Calculated properties

FrRb2Br3 in P-3m1; r²SCAN; volume: 44.8 Å³/atom
TaF4 in Fmmm; r2SCAN+rVV10; density of states within about 0.4 eV of the Fermi level: 0.460 states/eV per atom; highest zone-centre vibration of the computed cell: 640.8 cm⁻¹
rhombohedral NiCN<sub>2</sub> in R-3m, (0001) biaxial strain, ε = -3%; GGA-PBEsol; volume: 8.9 Å³/atom; vs measured: unstrained NiCN2 (P63/mmc): volume 9.98 Å³/atom (293 K, diffraction)
orthorhombic K<sub>2</sub>Li<sub>2</sub>ZrTe<sub>4</sub> in C222; r²SCAN; volume: 34.9 Å³/atom
rhombohedral InGa<sub>4</sub>N<sub>3</sub>Sb<sub>2</sub> in R3m; r²SCAN (remark: without LO-TO splitting); highest zone-center phonon frequency: 694 cm-1
hexagonal YRh<sub>3</sub>Ga<sub>2</sub> in P6/mmm; GGA-PBEsol; bulk modulus: 166 GPa
MgZnSe2 in R-3m, +2% biaxial strain in the (0001) plane, other dimensions held; r²SCAN; energy relative to the unstrained cell: 8.159 meV/atom; mean in-plane stress, positive in tension: 3.290 GPa
tetragonal BeZn<sub>2</sub>CdSe<sub>4</sub> in P-42m; GLLB-SC; computed band gap: 2.51 eV
monoclinic MnNi<sub>2</sub> in C2/m; r²SCAN (remark: not the ground state); lowest optical phonon at the zone centre (negative if imaginary): 161.0 cm⁻¹
AlB2AsPSb in Cm; PET-OMat-S (machine-learned potential); shear modulus (Hill average): 62.15 GPa; Young's modulus (Hill average): 152.6 GPa; highest zone-centre vibration of the computed cell: 680.8 cm⁻¹; energy of mixing from AlB2P2Sb and AlB2As2Sb in the P3m1 structure: 0.718 meV/atom; Poisson's ratio (Hill average): 0.227; Vickers hardness (empirical estimate): 9.385 GPa
BaBiAsO6 in P312; MACE-MPA-0 (machine-learned potential); lowest optical phonon at the zone centre (negative if imaginary): 77.67 cm⁻¹
trigonal NaIrTe<sub>2</sub> in P-3m1; GGA-PBEsol; formation energy: -0.47 eV/atom
cubic TaIrSi in F-43m, -4.5% axial strain along [111] at fixed cross-section; BEEF-vdW; energy relative to the unstrained cell: 42.08 meV/atom; uniaxial stress, positive in tension: -17.61 GPa
trigonal BePb<sub>2</sub>SSe<sub>2</sub> in P-3m1; GGA-PBEsol (remark: without LO-TO splitting); highest zone-center phonon frequency: 312 cm-1
rhombohedral Ag<sub>3</sub>AuSe<sub>2</sub> in R32, +1% [11-20] uniaxial strain; GGA-PBEsol (remark: without LO-TO splitting); highest zone-center phonon frequency: 200 cm-1
Hf2TiSe6 in C2/m; LAK (remark: doubtful: it includes the strain energy of another functional's geometry); formation energy: -1.37 eV/atom
RbTaF6 in Fm-3m, +1% uniaxial strain along [111]; GGA-PBEsol; energy relative to the unstrained cell: 0.032 meV/atom; uniaxial stress, positive in tension: 0.040 GPa
monoclinic Zn<sub>3</sub>Al in C2/m, (010) biaxial strain, ε = -1%; r2SCAN+D4; density of states within about 0.2 eV of the Fermi level: 0.258 states/eV per atom; mean Fermi velocity: 14.08 10⁵ m/s
beta-SeO<sub>2</sub>; SevenNet-0+D3(BJ) (machine-learned potential); volume: 14.7 Å³/atom; vs measured: SeO2 (P42/mbc): volume 14.75 Å³/atom (286 K, diffraction)
orthorhombic ordered Mg<sub>0.5</sub>Cd<sub>0.5</sub>Se<sub>0.75</sub>S<sub>0.25</sub> in Imm2; r²SCAN; volume: 21.2 Å³/atom
rhombohedral ordered InAs<sub>0.4</sub>P<sub>0.6</sub> in R3m; DFT-LDA; volume: 26.0 Å³/atom
rhombohedral SrAg<sub>2</sub>Ga in R-3m; WC; density of states within about 0.2 eV of the Fermi level: 0.504 states/eV per atom; mean Fermi velocity: 6.704 10⁵ m/s
cubic AgS<sub>2</sub> in Pa-3; r²SCAN; bulk modulus: 66 GPa
orthorhombic Ti<sub>2</sub>In in Cmcm, (001) biaxial strain, ε = -2.25%; PET-OMat-S (machine-learned potential); energy relative to the unstrained cell: 12.55 meV/atom; mean in-plane stress, positive in tension: -5.115 GPa
AgCu5 in P4/mmm; r²SCAN; formation energy: 0.06 eV/atom
Ca2Al3InO8 in Pm; GGA-PBEsol; shear modulus (Hill average): 72.65 GPa; Young's modulus (Hill average): 186.8 GPa; highest zone-centre vibration of the computed cell: 728.7 cm⁻¹; energy of mixing from CaAl2O4 and CaIn2O4 in the P21/m structure: 45.82 meV/atom; Poisson's ratio (Hill average): 0.286; longitudinal speed of sound in a polycrystal: 7.532 km/s
rhombohedral Hf<sub>5</sub>Si in R32; HSE; density of states within about 0.2 eV of the Fermi level: 0.441 states/eV per atom
tetragonal Hf<sub>2</sub>TiCN<sub>2</sub> in I4/mmm, at the lattice parameters of Hf<sub>2</sub>ZrCN<sub>2</sub>; PBEsol+DMFT; largest lasting moment of a d shell in the paramagnet: 0.114 μB; largest instantaneous moment of a d shell: 1.472 μB; mass enhancement of the quasiparticles: 1.085
cubic AlN in Fm-3m, +1.6% [111] uniaxial strain; HSE06+BSE; refractive index at 589 nm with excitons: 2.373; vs measured: unstrained AlN (P63mc): refractive index 2.19 (at 589 nm)
orthorhombic Pb<sub>3</sub>CdS<sub>4</sub> in Pmmm; GGA-PBEsol; formation energy: -0.54 eV/atom
LiScSSe in P3m1; PET-OMat-S (machine-learned potential); volume: 21.3 Å³/atom
monoclinic KLu<sub>2</sub>NbO<sub>6</sub> in C2/m; r2SCAN+D3(BJ) (remark: doubtful: it includes the strain energy of another functional's geometry); formation energy: -3.30 eV/atom